Computed values

- tetragonal ordered Ba₀.₅Ca₀.₅HfO₃ [P4/mmm]: DFT-PBE computed smallest direct gap 3.933 eV
- TiS₂, two-dimensional (2D) nanosheet: hybrid DFT (HSE06) computed smallest direct gap 1.140 eV
- monoclinic BiSbSeTe₂ [Cm]: DFT (r2SCAN) computed smallest direct gap 0.173 eV
- Ti2PtNiGe2 [P-4m2]: GW (G₀W₀@PBE) computed smallest direct gap 0.934 eV
- trigonal Y₂GaN₃ [P3̄m1], at 10 gigapascals: WC computed smallest direct gap 1.627 eV
- rhombohedral InVC₂ [R3m], under biaxial strain of +1.5% in the (112̄0) plane: rSCAN computed smallest direct gap 1.364 eV
- orthorhombic BiSeI [Pnma], keeping the BiSI lattice: HSE06@PBE computed smallest direct gap 2.172 eV; vs experiment: BiSeI (Pnma): smallest direct gap = 1.39 eV (film, room-temperature photoluminescence peak)
- CsKClI [R3m], +1.12% shear strain between [1-100] and [0001]: WC computed smallest direct gap 3.789 eV
- monoclinic ordered Sn₀.₅Ge₀.₂₅Si₀.₂₅O₂ [P2/m], (001) plane strained biaxially by +4.5%, remaining dimensions unchanged: DFT-PBEsol computed smallest direct gap 0.402 eV
- monoclinic K₃TaNb₂O₉ [Cm]: PBE0@PBE computed smallest direct gap 4.875 eV
- tetragonal SnS₂ [I4/m]: SCAN computed smallest direct gap 0.624 eV; vs experiment: SnS2 (P-3m1): smallest direct gap = 2.88 eV (optical measurement)
- SrZrO3 [Pnma]: HSEsol computed smallest direct gap 5.352 eV
- trigonal Ge₂SbGaSe₅ [P3m1]: hybrid DFT (HSE06) computed smallest direct gap 0.593 eV
- monoclinic Pb₆SeTe₅ [C2/m], under biaxial strain of +1.2% in the (100) plane: GLLB-SC computed smallest direct gap 1.440 eV
- ScZnAlO4 [R3m], +1.5% biaxial strain in the (0001) plane: DFT (LDA) computed smallest direct gap 3.317 eV
- In₂GaBi₃S₉, two-dimensional (2D) nanosheet: HSEsol computed smallest direct gap 2.357 eV